First-principles data

MACE-MPA-0 (machine-learned potential) run on (010) ZrTiSi₂ surface in P2₁/m, film thickness 5.6 Å finished: surface energy γ = 1.86 J m-2
DFT (r2SCAN) run on Zr₄CN₃ in Pm3̄m finished: bulk modulus = 256 GPa
DFT-PBEsol run on Hf₃S₂Se₂Te₂, V_S× in a sheet, 27-site supercell finished: DOS near EF (about ±0.4 eV) = 0.328 states/eV per atom
revPBE run on RhAl₃ in Pm3̄m, Ga_Al, on 1 of 24 sublattice sites finished: DOS near EF (about ±0.4 eV) = 0.312 states/eV per atom
DFT (LDA) run on (100) Mg₂Hg surface in Pnma, film thickness 6.1 Å finished: vacuum work function = 3.12 eV
DFT-PBEsol run on SnSi₅C₆ in P3m1 finished: formation energy per atom = 0.00 eV per atom
MACE-MPA-0 (machine-learned potential) run on YInTeSe in R3m finished: atomic volume = 31.9 Å³/atom
DFT (LDA) run on rock salt ZnO finished: aggregate compressional wave velocity VP = 6.953 km s⁻¹, vt (polycrystal) = 3.624 km s⁻¹, θD from the mean sound velocity = 572.5 K; vs lab value: ZnO (P63mc): transverse speed of sound = 2.84 km/s (293 K), Debye temperature = 440 K (calorimetric, adiabatic calorimetry below 20 K); ZnO (hexagonal, point group 6mm, P63mc): longitudinal speed of sound = 6400 m/s (single crystal, extensional mode)
HSE06@PBE run on CdI2-type MgI₂, 2D slab, 1L nanosheet finished: calculated lowest direct band-gap energy E_dir = 5.059 eV
PET-MAD-S 1.6 (machine-learned potential) run on Cd₂PI in R3m finished: wavenumber of the lowest-lying optical phonon at the Brillouin zone centre (negative if imaginary) = 34.10 cm⁻¹
DFT-PBEsol run on Zn₂Al₃ in P1̄ finished: atomic volume = 15.6 Å³/atom
DFT (LDA) run on W2Mo2S5Se3 in P3m1, neutral W vacancy (site 1 of 2), 36-atom cell, from the pure elements (remark: doubtful: it includes the strain energy of another functional's geometry) finished: ΔEf = 6.39 eV